First-principles data

orthorhombic neodymium ferrite by GGA-PBEsol -> formation energy -2.40 eV/atom; vs observed: formation enthalpy = -1358 kJ/mol, or -2.814 eV/atom (298.15 K, solid-state electrochemical cells and DSC)
rutile-type ruthenium oxide by BEEF-vdW -> spin moment of Ru 0.00 μB